According to DFT (PBEsol), strontium orthovanadate (space group C2, monoclinic) (+0.8% (001) biaxial strain) has a strain energy Es of 0.546 meV/atom and a half-trace of the in-plane stress tensor (compression negative) of 1.016 GPa.
According to hybrid DFT (HSE06), PbSn2CdTe4 (space group Pmm2, orthorhombic) has a calculated VBM–CBM gap of 0.00 eV.
According to DFT (PBEsol), WRu4Al3 (space group Cmmm, orthorhombic) has an average DOS within approximately ±0.4 eV of the Fermi level of 0.323 states/eV per atom.
At the r²SCAN+D3(BJ) level, InGa7Se7S (space group P3m1, trigonal) (6 GPa) shows a V/N of 21.8 Å^3/atom.
At the SevenNet-l3i5 (machine-learned potential) level, TaMo2C2 (space group R-3m) shows a formation energy per atom of -0.32 eV per atom.
At the BLYP level, indium(II) sulfide (space group Pnnm, orthorhombic) (sheared by +4.5% between the [010] and [001] axes) shows a hole effective mass (harmonic mean over directions) of 0.561 mₑ.
According to OFR2, Pd5SnTe2 (space group I4/mmm) (+2% biaxial strain in the (001) plane) has an average DOS within approximately ±0.2 eV of the Fermi level of 0.470 states/eV per atom.
At the DFT (r2SCAN) level, CaLaGdCu6 (space group P6_3/mmc, hexagonal) shows a total magnetic moment per atom of 0.85 μB/atom.
According to MACE-MPA-0 (machine-learned potential), CrNi6Pb (space group P4/mmm) has a softest optical mode frequency at q = 0 (negative if unstable) of 82.75 1/cm.
At the rev-vdW-DF2 level, CuAgN2C2O2 (space group P-1) (P-1 order with 0% unlike pairs) shows a V/N of 12.0 Å^3/atom.
At the TM level, YRuO3 (space group Pnma, orthorhombic) shows an average DOS within approximately ±0.4 eV of the Fermi level of 0.479 states/eV per atom, an electron spin polarization in an energy window around EF of -50.41 % and a largest atomic spin magnetic moment of 0.751 Bohr magnetons. When it is measured, the ordered moment is 0.33 μB (for Ru, 1.7 K, neutron powder diffraction).
At the hybrid DFT (HSE06) level, Pd2NiSn (space group P4/mmm, tetragonal) shows an average DOS within approximately ±0.2 eV of the Fermi level of 0.313 states/eV per atom and a ⟨vF⟩ of 2.784 10⁵ m/s.
According to BLYP, La2PdCuSb2O2 (space group P-4m2, tetragonal) has an average DOS within approximately ±0.2 eV of the Fermi level of 0.465 states/eV per atom.
According to DFT (r2SCAN), HfSnGe2O8 (space group C2/m) has a V/N of 10.8 Å^3/atom.
According to QSGW, BaLiBi (space group P63/mmc) (+1.8% shear strain between [0001] and [1-100]) has a calculated VBM–CBM gap of 1.13 eV.
At the PBEsol0 level, CsNa2Cl3 (space group P-3m1, trigonal) shows a calculated minimum direct band gap of 6.593 eV.